DFT results

GGA-PBEsol predicts that phenacite-type Ge₃N₄ (0001) (4.6 Å film) has a conduction band minimum below the vacuum level of 5.75 eV.

LDA predicts that FePt₂Ni (110) (No. 47) (8.6 Å film) (remark: doubtful: it includes the strain energy of another functional's geometry) has a γ_surf of 2.24 J m-2.

SCAN gives a 2D slab of orthorhombic SnSe (No. 62) (3 layers) a conduction band minimum below the vacuum level of 3.62 eV. Measurements on SnSe (orthorhombic (GeS-type, Pnma)) find an electron affinity of 4.03 eV ((100) face, photoemission plus optical absorption).

PET-MAD-S 1.6 (machine-learned potential) predicts that a phosphorus-for-carbon substitution in TaNbCN (No. 160) (1 in 7) has an energy of substitution of 1.80 eV.

GGA-PBEsol predicts that D019 Mg₃Sn (0001) (7.7 Å film) (remark: doubtful) has a density of electronic states g(E) within roughly 0.2 eV on either side of the Fermi level of 0.601 states/eV per atom.

GGA-PBE gives ordered Ga₁.₅Al₀.₅O₃ (No. 146) an enthalpy of formation of -2.08 eV/atom.

GGA-PBEsol gives C11b WSi₂ (101) (6.0 Å film) (remark: doubtful: it includes the strain energy of another functional's geometry) a γ_surf of 2.53 J m-2.

HSE predicts that K₃RbNi₂O₄ (No. 38) has a net magnetization of 0.40 Bohr magnetons per atom.

GGA-PBE predicts that a neutral tantalum vacancy in TaSiCSn (No. 25) (32-atom cell) has a density of electronic states g(E) within roughly 0.4 eV on either side of the Fermi level of 0.509 states/eV per atom.

GGA-PBE gives a neutral native titanium interstitial in HfZrTi₂O₈ (No. 6) (24-atom cell) (remark: doubtful: the moment doesn't fit the electron count, so bands are partly filled on this k-mesh) a total magnetization of the cell of 1.778 μ_B and a maximum spin magnetic moment on a single atom of 0.882 μ_B.

r2SCAN+rVV10 predicts that marcasite-type FeP₂ (No. 58) (remark: doubtful: it includes the strain energy of another functional's geometry) has an enthalpy of formation of -0.46 eV/atom. When it is measured, the formation enthalpy is -46 kcal/mol, or -0.665 eV/atom (298 K).

MACE-MPA-0 (machine-learned potential) predicts that Cu₂MnSn (100) (No. 40) (4.3 Å film) (remark: not the ground state) has a γ_surf of 0.85 J m-2.

PET-OMat-S (machine-learned potential) predicts that SrCdSnH₂ (112̄0) (No. 156) (14.2 Å film) has a γ_surf of 0.39 J m-2.

GGA-PBEsol gives HfZrNbN₃ (110) (No. 107) (8.9 Å film) a calculated band gap of 0.00 eV.

GGA-PBE predicts that the (110) surface of Zn2SiO4 (I-42d) (5.0 Å film) (remark: doubtful: it includes the strain energy of another functional's geometry) has a γ_surf of 0.71 J m-2.

LAK gives PtPdSi₂ (No. 31) a density of electronic states g(E) within roughly 0.4 eV on either side of the Fermi level of 0.262 states/eV per atom.

HSE06@PBE gives GaAl₂P₃ (No. 156) a calculated band gap of 2.23 eV.

WC gives LiAlO2 (P41212) an enthalpy of formation of -2.76 eV/atom. As measured, LiAlO2 (P41212) has a formation enthalpy of -1188 kJ/mol (298.15 K, isoperibol solution calorimetry).

LDA gives the (001) surface of IrPd2NiGe2 (P-4m2) (12.9 Å film) a WF of 4.87 eV.

LDA gives Rb₂PdBiAs (No. 38) an enthalpy of formation of -0.46 eV/atom.

GLLB-SC gives Hf₂ZrS₆ (No. 12) (remark: doubtful) an electron effective mass m* of 0.66 m_e.

HSE06@PBE gives CaCdF₄ (112̄0) (No. 166) (5.7 Å film) a conduction band minimum below the vacuum level of 2.47 eV.

GGA-PBEsol predicts that the (110) surface of CdO (F-43m) (9.0 Å film) has an ionization energy of 5.70 eV.

r²SCAN gives a chlorine-for-oxygen substitution (3-fold site) in Ag₃VO₄ (No. 2) (1 in 16) a length of lattice vector a of 5.025 Å, a b of 5.688 Å, a lattice parameter c of 9.616 Å, a mean nearest-neighbor distance dNN of the dopant site of 2.267 Å and a per-atom volume change ΔV/V0 of 4.137 %.

LDA gives Sc₂Ni₂Sn (No. 127) a cell volume per atom of 15.8 Å³/atom. Measurements on Sc2Ni2Sn (P4/mbm) find a volume of 17.00 Å³/atom (diffraction).

GGA-PBE gives SrAs₂O₆ (112̄0) (No. 162) (4.9 Å film) an ionization energy of 6.60 eV.

GGA-PBE predicts that SrCaF4 (P4/mmm) has a length of lattice vector a of 4.014 Å, a lattice parameter c of 5.710 Å, a mass density of 3.678 g/cm3, a mean distance to the closest neighbouring atom of 2.438 Å and a mean Ca–neighbor distance (8 nearest neighbors) of 2.425 Å.

rev-vdW-DF2 gives a phosphorus-for-selenium substitution in PtSeTe (No. 156) (11.1% P) a density of electronic states g(E) within roughly 0.4 eV on either side of the Fermi level of 0.319 states/eV per atom.

GGA-PBE gives the (001) surface of MnP-type NiSi (Pnma) (8.4 Å film) a WF of 4.49 eV. Measurements on NiSi (Pnma) find a work function of 4.7 eV.

GGA-PBEsol predicts that ordered Hg₀.₈Zn₀.₂Se (112̄0) (No. 160) (6.4 Å film) has a mean distance to the closest neighbouring atom of 2.544 Å, an extent of the slab's atomic coordinates along the surface normal of 4.733 Å and a shortest interatomic contact of 2.387 Å.

MACE-MPA-0 (machine-learned potential) predicts that Fe2Co6PdPtNi6 (I4mm) has a K0 of 195 GPa.

r2SCAN+rVV10 predicts that the (110) surface plane of rutile (TiO₂) (16.2 Å film) has a γ_surf of 1.01 J m-2. Experimentally, TiO2 (rutile, P42/mnm) has a mean surface energy of 2.2 J/m² (surface enthalpy).